Computed values

BeAg2GeTe4 (I-4)
functional: DFT-HSE06
calculated least direct gap: 1.20 eV

PdMo4Nb5 (P4/mmm)
functional: rev-vdW-DF2
volume: 16.6 Å³ per atom

WMgPb2O6 (Pmn21)
functional: DFT-r2SCAN
calculated band gap: 2.77 eV

IrMg2H2 (Cmmm)
functional: isotropic Eliashberg theory in r2SCAN
superconducting temperature by isotropic Eliashberg theory: 0.0 K

AlRe2Ta (Fm-3m)
functional: DFT-r2SCAN
density: 15.80 g/cm³
energy above competing phases: 146 meV/atom
cohesive energy: 6.95 eV/atom
states at Fermi level: 0.76 per eV per atom

quadruple perovskite Mn4Cu3CaO12
functional: r2SCAN+U
harmonic heat capacity per volume at 298 K by r2SCAN+U: 3.30 MJ/(m³·K)

LaSeF (P63/mmc), temperature: 300
functional: Boltzmann equation in PET-MAD (on a structure that the potential relaxed and DFT didn't)
mean lattice thermal conductivity at 300 K by the Boltzmann equation in a learned potential: 3.90 W/(m K)
lattice thermal conductivity in its best direction at 300 K by the Boltzmann equation in a learned potential: 4.10 W/(m K)
lattice thermal conductivity in its worst direction at 300 K by the Boltzmann equation in a learned potential: 3.40 W/(m K)
ratio of the best direction's lattice thermal conductivity to the worst's at 300 K by the Boltzmann equation in a learned potential: 1.19
mean lattice thermal conductivity with one isotope of each element at 300 K by the Boltzmann equation in a learned potential: 4.00 W/(m K)
mean width of the phonons, as a share of their frequency, at 300 K by the Boltzmann equation in a learned potential: 1.7 %

TlI3 (C2/m)
functional: r2SCAN+rVV10
static permittivity: 23.5

ZrLi8O6 (R-3)
functional: DFT-r2SCAN
density: 3.04 g/cm³
energy above competing phases: -2 meV/atom
cohesive energy: 4.74 eV/atom
experimental value: density = 2.99 g/cm³

Rb2GeS3 (C2/m)
functional: r2SCAN+rVV10
volume: 30.0 Å³ per atom
experimental value: volume = 30.40 Å³/atom (296 K, diffraction)

GaPd4NiAs (P4/mmm)
functional: DFT-r2SCAN
calculated band gap: 0.00 eV

V2MoRh9 (R3m)
functional: DFT-r2SCAN
density: 11.40 g/cm³
energy above competing phases: 6 meV/atom
cohesive energy: 5.69 eV/atom
states at Fermi level: 0.60 per eV per atom